Computed values

SnReSe4 (space group P-6m2), +1.6% biaxial strain in the (0001) plane
functional: LDA
volume per atom: 21.8 Å³ per atom

cubic TiCaO3 (space group Pm-3m), at 1.5 GPa
functional: HSEsol
theoretical band gap E_g: 3.28 eV
measured: TiCaO3 (Pnma) at ambient pressure: band gap = 3.49 eV

PtNa2O2 (space group Immm), +1.5% uniaxial strain along [001], other dimensions held
functional: r²SCAN
lowest zone-centre optic mode frequency (negative when imaginary): 130.4 cm⁻¹
average ε_∞: 4.126
mean long-wavelength refractive index: 2.031

MnGa4 (space group Im-3m)
functional: LDA
volume per atom: 16.4 Å³ per atom

FeAgNaO2 (space group Cmc2_1)
functional: r²SCAN
magnetic moment per atom: 0.80 Bohr magnetons per atom

WPtSi (space group Amm2)
functional: SevenNet-l3i5 (machine-learned potential)
remark: doubtful: it relaxed to a cell whose proportions differ from the given one's by over 8%
ΔH_f: -0.08 eV atom⁻¹

PtFe6Mn (space group P4/mmm), +0.5% uniaxial strain along [110]
functional: GGA-PBEsol
magnetic moment per atom: 2.16 Bohr magnetons per atom

MgSiP2 (space group Pna21)
functional: GGA-PBE
mass density: 2.232 g/cc
⟨d_NN⟩: 2.325 Å
cell parameter a: 6.611 Å
lattice constant b: 8.073 Å
c-axis lattice parameter: 6.377 Å
mean P-site bond distance (CN = 2): 2.266 Å
measured: MgSiP2 (chalcopyrite, I-42d): density = 2.29 g/cm³ (from lattice constants)

NiAs-type AlAs (space group P63/mmc)
functional: LDA
volume per atom: 17.6 Å³ per atom
measured: AlAs (F-43m): volume = 22.67 Å³/atom (diffraction)

PbGeC2 (space group P3m1), on the lattice of PbSiC2
functional: GGA-PBEsol
modulus of rigidity (Hill average): 92.43 GPa
VRH Young's modulus: 235.5 GPa
C11: 305.1 GPa
C12: 110.3 GPa
C13: 88.23 GPa

SnCo2O4 (space group Imma), on the lattice of Co2RuO4
functional: HSE03
magnetic moment per atom: 0.86 Bohr magnetons per atom

MgSiN2 (space group P3m1), +1.5% biaxial strain in the (0001) plane
functional: GGA-PBE
cell parameter a: 3.155 Å
c-axis lattice parameter: 5.272 Å
mass density: 2.938 g/cc
⟨d_NN⟩: 1.804 Å
minimum first-shell distance around Si: 1.650 Å
distance from silicon to the furthest atom in its first coordination sphere: 1.650 Å
measured: unstrained MgSiN2 (Pna21): density = 3140 kg/m³ (ceramic, 300 K)

D022 Al3Ta (space group I4/mmm)
functional: PET-OMat-S (machine-learned potential)
remark: without LO-TO splitting
ω_max(Γ): 349 cm⁻¹

ordered Hf0.4Zr0.2Ti0.4N (space group Cm), +2.4% biaxial strain in the (010) plane, other dimensions held
functional: PET-OMat-S (machine-learned potential)
strain energy: 21.97 meV per atom
average in-plane stress (tensile positive): 12.31 GPa

Ti2LaKO6 (space group Amm2), -2% uniaxial strain along [100]
functional: GGA-PBEsol
cell parameter a: 7.648 Å
lattice constant b: 5.537 Å
c-axis lattice parameter: 5.546 Å
mass density: 5.228 g/cc
⟨d_NN⟩: 2.050 Å
minimum first-shell distance around K: 2.719 Å

Al4P2AsSb (space group Pmm2), at 3 GPa
functional: HSE06@PBE
theoretical band gap E_g: 1.06 eV

MgSnO2 (space group P4mm)
functional: PBE0@PBE
theoretical minimum direct band gap: 3.447 eV

ordered In0.5Ga0.5S (space group P-6m2)
functional: MACE-MPA-0+D3(BJ) (machine-learned potential)
C44: 11.03 GPa

GeSc2Se2Te2 (space group I-4m2), -3.6% biaxial strain in the (001) plane, other dimensions held
functional: WC
strain energy: 39.02 meV per atom
average in-plane stress (tensile positive): -7.412 GPa

ordered Hf0.5Ti0.5O2 (space group Cm), +2% biaxial strain in the (010) plane
functional: r²SCAN
theoretical band gap E_g: 3.48 eV
measured: Hf0.5Ti0.5O2 (orthorhombic, Pbcn): optical gap = 3.42 eV (nanostructure, nanocrystalline sputtered film, allowed indirect transition, optical transmission)

V2Sr3BaO9 (space group P6_3/mmc)
functional: r²SCAN
magnetic moment per atom: 0.00 Bohr magnetons per atom

Pb2HfTiO6 (space group Pmm2), +1% biaxial strain in the (001) plane
functional: GGA-PBEsol
volume per atom: 13.5 Å³ per atom

GeSnSe4 (space group Imma)
functional: r²SCAN
ΔH_f: -0.27 eV atom⁻¹

VW3S8 (space group Pmm2), +3.6% shear strain between [001] and [100]
functional: r²SCAN+rVV10
DOS near E_F (about ±0.4 eV): 0.223 states/eV per atom

CuPtCoFe5 (space group P4/mmm)
functional: GGA-PBEsol
volume per atom: 11.7 Å³ per atom

ordered Hf0.5Zr0.5N (space group C2/m)
functional: PET-OMAD-S (machine-learned potential)
volume per atom: 11.6 Å³ per atom

ordered Hf0.5Zr0.5Sn0.5Ge0.5O4 (space group Pm), -1.5% uniaxial strain along [001], other dimensions held
functional: GW (G₀W₀@PBEsol)
theoretical minimum direct band gap: 3.983 eV

ordered In0.5Ga0.25Al0.25P (space group R3m), on the lattice of In2GaAlAs4
functional: GGA-PBEsol
m_h* (harmonic average over directions): 0.111 m0

ordered Ga1.5Al1.5PN2 (space group Cm)
functional: HSE06@PBE
theoretical minimum direct band gap: 3.502 eV

alpha-SnSe (space group Pnma), +2.4% biaxial strain in the (100) plane, other dimensions held
functional: GW (G₀W₀@PBE)
theoretical band gap E_g: 1.03 eV
measured: unstrained SnSe (orthorhombic layered (GeS type), Pnma): band gap = 0.8 eV (single crystal, 300 K, optical reflectance)

ZrSiO4 (space group F-43m)
functional: r²SCAN
modulus of rigidity (Hill average): 20.95 GPa
VRH Young's modulus: 59.11 GPa
measured: ZrSiO4 (zircon, I41/amd): shear modulus = 109 GPa (single crystal, 298 K, isotropic average, nonmetamict), Young's modulus = 165 GPa (ceramic, 298 K)

Ga2AlAs3 (space group P3m1), +1.6% biaxial strain in the (0001) plane
functional: HSE
theoretical band gap E_g: 1.26 eV